[rVV10] C12H4N4S3 (Pna2_1), under 1.5 GPa: calculated Eg (direct) = 1.151 eV
[rVV10] C5H10N10O2 (P-1), under 0.5 GPa (remark: doubtful: the cell isn't fully relaxed): calculated Eg (direct) = 3.019 eV
[MS-B86bl] HfTaMo2Ge2 (P4mm): atomic volume = 16.6 Å³ per atom
[DFT-r2SCAN] anti-CdI2-type Ti2O (P-3m1), uniaxial strain ∥ [1-100]: -1%: mean transverse normal strain = 0.246 %
[DFT-PBEsol] Pb3ZrTiSnO9 (Cm): atomic volume = 13.6 Å³ per atom
[BEEF-vdW] KGaSnS4 (I-4) (remark: doubtful): hole eff. mass (directional harmonic avg.) = 1.416 m₀
[PBEsol+DMFT] RuCuC5N6O (I4mm): largest paramagnetic-state d-shell local moment at long times = 0.740 μ_B, largest instantaneous d-shell magnetic moment = 1.474 μ_B
[PET-OMat-S (machine-learned potential)] AgCu4PtSn2 (Pmm2) (remark: without LO-TO splitting): top zone-centre optical mode = 196 cm-1
[HSEsol] CsK5P2 (P3m1), on the lattice of RbK5P2: calculated VBM–CBM gap = 0.77 eV
[DFT-PBEsol] Hf3NbC2Si2 (P-6m2) (remark: doubtful: two programs disagree under PBEsol): extinction coefficient k at 589 nm = 2.601
[DFT-HSE06] A15 V3Co, uniaxial strain ∥ [110]: +3% (remark: doubtful: the average over energy may be far from the value at the Fermi level itself, and can even change the other way): average DOS within approximately ±0.2 eV of the Fermi level = 0.354 states/eV per atom
[SCAN] KTlZn2As2 (P-3m1): calculated VBM–CBM gap = 0.78 eV
[DFT-PBEsol] PbGe4O9 (C2), uniaxial strain ∥ [100]: +3.6% (remark: doubtful): hole eff. mass (directional harmonic avg.) = 2.823 m₀
[r2SCAN+SOC] Y4SnSbS2 (P2/m), -0.8% (010) biaxial strain: calculated VBM–CBM gap = 0.00 eV
[DFT-r2SCAN] Cs4Li2PBi (Amm2): formation energy from the elements = -0.53 eV/atom
[DFT-r2SCAN] KCo2Se2 (I4/mmm) (remark: doubtful: it relaxed to a cell whose proportions differ from the given one's by over 8%): magnetic moment per atom = 0.99 Bohr magnetons per atom
[HSE06+D3] GeIBr2 (C2/m): calculated VBM–CBM gap = 3.24 eV
[PET-MAD-S 1.6+D3(BJ) (machine-learned potential)] SiCl3At (Pmn2_1): atomic volume = 32.6 Å³ per atom
[r2SCAN+SOC] ScRh4In3 (R-3m): average DOS within approximately ±0.2 eV of the Fermi level = 0.481 states/eV per atom
[DFT-PBEsol] rutile VO2, uniaxial strain ∥ [110]: -1.5%: atomic volume = 9.5 Å³ per atom [expt.: unstrained VO2 (P42/mnm): volume 9.77 Å³/atom (diffraction)]
[PBEsol+DMFT] Cu3As2O8 (P-1), -0.75% uniaxial strain along [100] (remark: not the ground state): calculated VBM–CBM gap = 3.50 eV
[PET-OMat-S (machine-learned potential)] NaHg2GaS4 (Fmm2): atomic volume = 25.4 Å³ per atom
[DFT-PBEsol] LaZnIn (P6_3mc): formation energy from the elements = -0.50 eV/atom
[rVV10] CsTiS2 (R3m): degree of spin polarisation around EF = 66.63 %, largest local spin magnetic moment μ_spin = 0.768 μ_B
[DFT-PBEsol] Ti4InAs3 (P6_3/mmc), +2% (11-20) biaxial strain: average DOS within approximately ±0.4 eV of the Fermi level = 0.629 states/eV per atom, E_strain = 7.205 meV/atom, ⟨σ∥⟩ (tension positive) = 3.344 GPa
[optB88-vdW] MnB (I4_1/amd) (remark: doubtful: it includes the strain energy of another functional's geometry): formation energy from the elements = -0.50 eV/atom [expt.: MnB (orthorhombic, Pnma): formation enthalpy -75.3 kJ/mol (298.15 K)]
[DFT-PBEsol] Nb4TiC3 (P6_3/mmc): average DOS within approximately ±0.4 eV of the Fermi level = 0.671 states/eV per atom
[PET-OMat-S (machine-learned potential)] Nb7Ni (R-3m), uniaxial strain ∥ [11-20]: +0.5%: E_strain = 0.111 meV/atom, σ (uniaxial, tension positive) = 0.401 GPa
[DFT-r2SCAN] PtPdGe2 (Pmn2_1), +1.5% equibiaxial strain in (001), other strain components zero: mean nearest-neighbour (NN) spacing = 2.499 Å, distance from platinum to the closest atom in its first coordination shell = 2.508 Å, maximum distance from Pt to its first-shell neighbors = 3.037 Å
[DFT-PBEsol] Ga2Al2B3As7 (R3m), under 5 GPa: atomic volume = 17.8 Å³ per atom
[r2SCAN+rVV10] TiMoS2Te2 (P-6m2): formation energy from the elements = -0.73 eV/atom
[DFT-r2SCAN] CoAuSn (I4/mmm), at 3 GPa: atomic volume = 16.7 Å³ per atom